{"formula": "Ag1 Br2 Fe1 O1", "sg": "P2_1/m", "xc": "r²SCAN+U+rVV10", "largest site-resolved magnetic moment [Bohr magnetons]": 3.87, "μ_0M_s [T]": 0.00, "ferromagnetic stabilization energy relative to the lowest competing magnetic order [meV per magnetic atom]": -105}
{"formula": "Ruddlesden-Popper Sr2CoO4", "xc": "r²SCAN", "largest site-resolved magnetic moment [Bohr magnetons]": 1.88, "μ_0M_s [T]": 0.26, "abs(P(EF)) [%]": 29}
{"formula": "Fe3 O4 Zn1", "sg": "P4_2/mmc", "xc": "r²SCAN+U", "largest site-resolved magnetic moment [Bohr magnetons]": 3.42, "μ_0M_s [T]": 0.00, "ferromagnetic stabilization energy relative to the lowest competing magnetic order [meV per magnetic atom]": -47.1}
{"formula": "Cl1 Co4 O9 P2", "sg": "P-1", "xc": "r²SCAN+U", "largest site-resolved magnetic moment [Bohr magnetons]": 2.79, "μ_0M_s [T]": 0.12, "ferromagnetic stabilization energy relative to the lowest competing magnetic order [meV per magnetic atom]": -53}
{"formula": "F3 K1 Ti1", "sg": "Pnma", "xc": "r²SCAN+U", "largest site-resolved magnetic moment [Bohr magnetons]": 1.40, "μ_0M_s [T]": 0.00, "ferromagnetic stabilization energy relative to the lowest competing magnetic order [meV per magnetic atom]": -8}
{"formula": "Li3Ni2RhO6", "sg": "C2", "xc": "r²SCAN+U", "largest site-resolved magnetic moment [Bohr magnetons]": 1.61, "μ_0M_s [T]": 0.22, "abs(P(EF)) [%]": 100}
{"formula": "N1 Ni1 Sr8", "sg": "P-3m1", "xc": "r²SCAN", "largest site-resolved magnetic moment [Bohr magnetons]": 0.22, "μ_0M_s [T]": 0.00, "abs(P(EF)) [%]": 4, "ferromagnetic stabilization energy relative to the lowest competing magnetic order [meV per magnetic atom]": 170}
{"formula": "Mn5 O8", "sg": "F-43m", "xc": "PBE", "largest site-resolved magnetic moment [Bohr magnetons]": 3.64, "μ_0M_s [T]": 0.42, "abs(P(EF)) [%]": 99, "ferromagnetic stabilization energy relative to the lowest competing magnetic order [meV per magnetic atom]": -57, "observed": "Mn5 O8 (C2/m): ordered moment 3.8 μB (for Mn, give or take 0.2, the largest of three sites, at 9 K, by neutron diffraction, on a powder)"}
{"formula": "TiMnSb", "sg": "P4/nmm", "xc": "r²SCAN", "largest site-resolved magnetic moment [Bohr magnetons]": 3.53, "μ_0M_s [T]": 0.00, "abs(P(EF)) [%]": 0.0, "ferromagnetic stabilization energy relative to the lowest competing magnetic order [meV per magnetic atom]": -22}
{"formula": "Sr2NiIrO6", "sg": "C2/m", "xc": "r²SCAN+U", "largest site-resolved magnetic moment [Bohr magnetons]": 1.69, "μ_0M_s [T]": 0.00, "ferromagnetic stabilization energy relative to the lowest competing magnetic order [meV per magnetic atom]": -12}
{"formula": "GdTa2B6", "sg": "P63/mmc", "xc": "r²SCAN", "largest site-resolved magnetic moment [Bohr magnetons]": 7.02, "μ_0M_s [T]": 0.00, "abs(P(EF)) [%]": 0.0, "ferromagnetic stabilization energy relative to the lowest competing magnetic order [meV per magnetic atom]": -4}
{"formula": "CrAlSi", "sg": "P3212", "xc": "r²SCAN", "largest site-resolved magnetic moment [Bohr magnetons]": 1.13, "μ_0M_s [T]": 0.30, "abs(P(EF)) [%]": 93, "ferromagnetic stabilization energy relative to the lowest competing magnetic order [meV per magnetic atom]": 1}
{"formula": "Br4 Pd1 Tl2", "sg": "Pmma", "xc": "r²SCAN+rVV10", "largest site-resolved magnetic moment [Bohr magnetons]": 0.98, "μ_0M_s [T]": 0.00, "ferromagnetic stabilization energy relative to the lowest competing magnetic order [meV per magnetic atom]": -102}
{"formula": "Be5 Mn3 S10 Zn2", "sg": "P3m1", "xc": "r²SCAN+rVV10", "largest site-resolved magnetic moment [Bohr magnetons]": 3.98, "μ_0M_s [T]": 0.00, "ferromagnetic stabilization energy relative to the lowest competing magnetic order [meV per magnetic atom]": -279}
{"formula": "Cr1 Ni1 O3", "sg": "R-3", "xc": "r²SCAN+rVV10", "largest site-resolved magnetic moment [Bohr magnetons]": 1.66, "μ_0M_s [T]": 0.00}
{"formula": "Eu3 O8 P2", "sg": "R-3m", "xc": "PBE", "largest site-resolved magnetic moment [Bohr magnetons]": 6.78, "μ_0M_s [T]": 1.43, "ferromagnetic stabilization energy relative to the lowest competing magnetic order [meV per magnetic atom]": 1}